Calculated properties

## RbN3 (P4/mmm, no. 123), -1.5% biaxial strain in the (100) plane
r2SCAN meta-GGA results
computed E_g (direct): 4.216 eV

## fluorite-type AuIn2, +1.6% biaxial strain in the (001) plane
DFT (PBEsol) results
average volume per atom: 23.7 Å³ per atom
experiment: unstrained AuIn2 (Fm-3m): volume = 22.91 Å³/atom (diffraction)

## Sc2GaN3 (I4/mmm), -4.5% uniaxial strain along [001]
DFT (PBE) results
effective mass of electrons: 0.27 m_e

## Ti2VCN2 (I4mm)
DFT (PBEsol) results
average volume per atom: 9.2 Å³ per atom

## HfV2NbN4 (P-6m2)
DFT (PBEsol) results
bulk modulus: 317 GPa

## rock-salt LiI
PET-OMAD-S (machine-learned potential) results
average volume per atom: 25.7 Å³ per atom
experiment: volume = 27.00 Å³/atom (diffraction)

## Si2CSn (Fmm2), +2% uniaxial strain along [001], other dimensions held
DFT (PBE) results
strain energy E_s: 3.831 meV per atom
uniaxial stress σ (positive in tension): 3.248 GPa

## cubic CeO2, +2% uniaxial strain along [111], other dimensions held
SevenNet-0 (machine-learned potential) results
strain energy E_s: 3.696 meV per atom
uniaxial stress σ (positive in tension): 4.255 GPa

## HfNi2Si2 (I4/mmm)
r2SCAN meta-GGA results
mean density of states in a window of roughly ±0.2 eV centred on E_F: 0.490 states/eV per atom

## CaMg2Sb2 (C2/m, no. 12)
PET-OMAD-S (machine-learned potential) results
bulk modulus: 40 GPa

## CuIr (P4/mmm, no. 123)
vdW-DF-cx results
wavenumber of the lowest-lying optical phonon at the Brillouin zone centre (negative if imaginary): 164.8 cm⁻¹

## CaMg2SbAs (P3m1), 3 + 3 superlattice
PET-OMAD-S (machine-learned potential) results
average κ_L at 300 K: 2.911 W/m·K
κ_L (⊥ c, 300 K): 3.190 W/m·K
c-axis κ_lat at 300 K: 2.352 W/m·K
average κ_L at 300 K (isotopically pure): 2.933 W/m·K

## L12-ordered CuAu3
DFT-LDA results
bulk modulus: 192 GPa

## Ag4Br3Cl (Pm-3m, no. 221)
DFT (PBEsol) results
density ρ: 6.607 g/cm^3
mean nearest-neighbor separation: 2.811 Å
unit-cell parameter a: 5.621 Å
average distance d_avg from Cl to the 6 nearest atoms: 2.811 Å
average distance d_avg from Br to the 6 nearest atoms: 2.811 Å

## AuPd2AgSn2 (P-3m1, no. 164)
r2SCAN meta-GGA results
out-of-plane (c-axis) ρλ product: 22.48 10⁻¹⁶ Ω m²

## zinc-blende SiGe (F-43m), -1.5% biaxial strain in the (001) plane, other dimensions held
PBE0 results
computed E_g (direct): 3.750 eV